{"compound": "rhombohedral BaCdO2", "space_group": "R-3m, rhombohedral", "method": "DFT-LDA", "theoretical E_g (direct) [eV]": 2.300}
{"compound": "monoclinic NaS (sodium disulfide)", "space_group": "C2/m, monoclinic", "method": "r2SCAN meta-GGA", "theoretical E_g (direct) [eV]": 1.768}
{"compound": "monoclinic SiBr2Cl", "space_group": "C2/m, monoclinic", "system": "external pressure of 1 GPa", "method": "GW (G0W0 from HSE06)", "theoretical E_g (direct) [eV]": 7.128}
{"compound": "CdHgZn2Se4", "space_group": "P3m1", "system": "at 4 GPa", "method": "GGA-PBEsol", "theoretical E_g (direct) [eV]": 0.211}
{"compound": "powellite (calcium molybdate)", "system": "uniaxially strained by +2% along [001], zero transverse strain", "observed": "unstrained CaMoO4 (I41/a): band gap = 4.76 eV (single crystal, optical absorption edge)", "method": "HSE06 hybrid DFT", "theoretical E_g (direct) [eV]": 4.904}
{"compound": "rhombohedral Zr2Pt2GePb", "space_group": "R3m, rhombohedral", "method": "DFT-LDA", "theoretical E_g (direct) [eV]": 1.264}
{"compound": "rhombohedral MgCN2 (magnesium cyanamide)", "space_group": "R-3m, rhombohedral", "system": "+2% biaxial strain parallel to (11-20)", "method": "PBE0", "theoretical E_g (direct) [eV]": 6.609}
{"compound": "tetragonal BeHgSi2P4", "space_group": "I-4, tetragonal", "method": "PBEsol+D3(BJ)", "theoretical E_g (direct) [eV]": 1.498}
{"compound": "monoclinic BaCaAg2AsP", "space_group": "C2/m, monoclinic", "method": "M05-2X", "theoretical E_g (direct) [eV]": 2.583}
{"compound": "SrH2CaO2BrCl", "space_group": "Cm", "method": "r2SCAN meta-GGA", "theoretical E_g (direct) [eV]": 5.308}
{"compound": "GaAlPSb", "space_group": "R3m", "method": "LAK", "theoretical E_g (direct) [eV]": 0.906}
{"compound": "monoclinic AgAuCl4 (silver tetrachloroaurate)", "space_group": "C2/c, monoclinic", "system": "+2% biaxial strain parallel to (001)", "method": "TASK", "theoretical E_g (direct) [eV]": 0.869}
{"compound": "hexagonal Ca3SeC3", "space_group": "P-6m2, hexagonal", "system": "uniaxial strain ε = -2.25% along [0001]", "method": "mBJ", "theoretical E_g (direct) [eV]": 2.668}
{"compound": "orthorhombic HgZnSTe", "space_group": "I212121, orthorhombic", "system": "uniaxial strain ε = -0.75% along [001]", "method": "HSE06 hybrid DFT", "theoretical E_g (direct) [eV]": 1.207}
{"compound": "orthorhombic Al3BP3As", "space_group": "Pmm2, orthorhombic", "system": "-1% biaxial strain parallel to (001)", "method": "DFT-LDA", "theoretical E_g (direct) [eV]": 0.685}
{"compound": "monoclinic InSe (indium monoselenide)", "space_group": "C2/m, monoclinic", "system": "uniaxial strain ε = -1.5% along [001]", "observed": "unstrained InSe (rhombohedral, R3m): smallest direct gap = 1.35 eV", "method": "vdW-DF2", "remark": "doubtful: the k-points may have missed a band edge, or a crossing of bands", "theoretical E_g (direct) [eV]": 0.632}
{"compound": "BN", "space_group": "Fmm2", "system": "+2% biaxial strain in the (010) plane", "observed": "BN (hexagonal (h-BN), P63/mmc): smallest direct gap = 6.45 eV (film, doped, 300 K, photocurrent excitation spectroscopy)", "method": "DD-PBE0", "theoretical E_g (direct) [eV]": 6.387}
{"compound": "tetragonal AuCl (gold(I) chloride)", "space_group": "I41/amd, tetragonal", "method": "PBEsol+D3(BJ)", "theoretical E_g (direct) [eV]": 1.829}
{"compound": "tetragonal HfTiN2O", "space_group": "I4mm, tetragonal", "method": "r2SCAN0", "theoretical E_g (direct) [eV]": 3.542}
{"compound": "rhombohedral LiIrS2", "space_group": "R-3m, rhombohedral", "method": "CAM-B3LYP", "theoretical E_g (direct) [eV]": 5.127}
{"compound": "Ca2AuN", "space_group": "R-3m", "method": "CAM-B3LYP", "theoretical E_g (direct) [eV]": 4.177}
{"compound": "tetragonal MgCdTe2", "space_group": "I-42d, tetragonal", "method": "r2SCAN meta-GGA", "theoretical E_g (direct) [eV]": 2.105}
{"compound": "rhombohedral Cd2STe", "space_group": "R3m, rhombohedral", "method": "LC-ωPBE", "theoretical E_g (direct) [eV]": 5.355}
{"compound": "Ba2AuAs", "space_group": "R3m", "method": "MS2", "theoretical E_g (direct) [eV]": 0.828}
{"compound": "cubic K2ZrWO6", "space_group": "Fm-3m, cubic", "method": "HSE06 hybrid DFT", "theoretical E_g (direct) [eV]": 3.276}
{"compound": "AlGaTe3", "space_group": "Cc", "method": "DFT-LDA", "theoretical E_g (direct) [eV]": 0.505}
{"compound": "trigonal BaMgAu2V2O8", "space_group": "P-3, trigonal", "system": "at the lattice parameters of BaMgAg2V2O8", "method": "SCAN+rVV10", "theoretical E_g (direct) [eV]": 2.433}
{"compound": "orthorhombic Be2C3", "space_group": "Pnnm, orthorhombic", "system": "uniaxially strained by +3.6% along [010], zero transverse strain", "method": "HSE06 hybrid DFT", "theoretical E_g (direct) [eV]": 2.978}
{"compound": "tetragonal CuAlSnSe4", "space_group": "I-4, tetragonal", "method": "DFT-LDA", "theoretical E_g (direct) [eV]": 0.521}
{"compound": "trigonal SrNiSeO6", "space_group": "P312, trigonal", "system": "external pressure of 6 GPa", "method": "HSE06 hybrid DFT", "theoretical E_g (direct) [eV]": 3.216}
{"compound": "rhombohedral Cd2Zn5O7", "space_group": "R3m, rhombohedral", "method": "PBEsol0+SOC", "theoretical E_g (direct) [eV]": 1.644}
{"compound": "trigonal Sc5YO9", "space_group": "P3m1, trigonal", "method": "evGW0@r2SCAN", "theoretical E_g (direct) [eV]": 5.959}